Crystal & Space group & Case & Functional & Remark & Bulk modulus [GPa] & experiment \\
\hline
Hf2SiO & R-3m & - & MACE-MPA-0 (machine-learned potential) & doubtful: it relaxed to a cell whose proportions differ from the given one's by over 8% & 136 & - \\
In₇P₅As₂ & Imm2 & Imm2 order with 29% unlike pairs & GFN1-xTB (tight binding) & - & 63 & - \\
ScGa₂AlS₆ & R3 & - & MACE-MPA-0 (machine-learned potential) & - & 67 & - \\
SnSi₅ & Imm2 & on the lattice of GeSi5 & PBEsol & - & 112 & - \\
TiTa₂W₂Cr & C2/m & - & SevenNet-l3i5 (machine-learned potential) & - & 225 & - \\
A-type Lu2O3 & P-3m1 & - & PBE & - & 156 & Lu2O3 (Ia-3): bulk modulus 139 GPa (293 K) \\
HgSiNP & P3m1 & - & PBE & - & 87 & - \\
strontium & C2/m & - & PET-OMAD-S (machine-learned potential) & - & 12 & Sr (Fm-3m): bulk modulus 11.6 GPa (298 K, isothermal) \\
YIn₂N₃ & Immm & - & PBEsol & - & 172 & - \\
rocksalt hafnium nitride & Fm3̄m & - & r2SCAN & - & 284 & bulk modulus 260 GPa \\
Sc₄Se₃S & Pm3̄m & - & PET-OMat-S (machine-learned potential) & - & 82 & - \\
TaRuAlCo & Pmmm & - & PET-OMat-S (machine-learned potential) & - & 207 & - \\
InGa4AlN6 & P3m1 & - & MACE-MPA-0 (machine-learned potential) & - & 153 & - \\
LaTaO4 & Cmmm & - & PBE & - & 152 & - \\
GeTiO3 & Pm-3m & - & PBE & - & 180 & - \\
CoCuAl & Imma & - & PET-OMat-S (machine-learned potential) & - & 136 & - \\
HfV₃O₈ & Immm & - & SevenNet-l3i5 (machine-learned potential) & - & 219 & - \\
FeCoPdMn & Pmmm & - & SevenNet-0 (machine-learned potential) & doubtful: it relaxed to a cell whose proportions differ from the given one's by over 8% & 191 & - \\
CoWSi₂ & P4/mmm & - & PET-OMat-S (machine-learned potential) & - & 205 & - \\
InBAsSb & R3m & - & PET-MAD-S 1.6 (machine-learned potential) & - & 66 & - \\
α-NaFeO2-type SrHfN₂ & - & - & rev-vdW-DF2 & - & 159 & - \\
Ti₄Ru₅Ni & P4/mmm & - & MACE-MPA-0 (machine-learned potential) & - & 219 & - \\
Ti₆AlBSb & P6̄ & - & PET-OMat-S (machine-learned potential) & - & 121 & - \\
Na₄Fe₄PAs₃ & Pmm2 & - & PET-OMat-S (machine-learned potential) & - & 42 & - \\
GaInAsSb & P3m1 & - & PET-MAD-S 1.6 (machine-learned potential) & - & 52 & - \\
SnSi₁₁ & Cm & - & MACE-MPA-0 (machine-learned potential) & - & 64 & - \\
α-tin & Fd3̄m & - & LAK & - & 36 & bulk modulus 43 GPa (diamond cubic (alpha)) \\
LaYAlGaO₆ & R3 & - & PBE & - & 156 & - \\
MgMn₃F₈ & Immm & - & MACE-MPA-0 (machine-learned potential) & - & 84 & - \\
HfZr3S8 & I-42m & - & SevenNet-0+D3(BJ) (machine-learned potential) & - & 85 & - \\
Ti₂SiGe & C2/m & - & PBE & - & 123 & - \\
alpha-magnesium & - & started as hcp & PBEsol & - & 38 & bulk modulus 35 GPa (hcp, 298 K) \\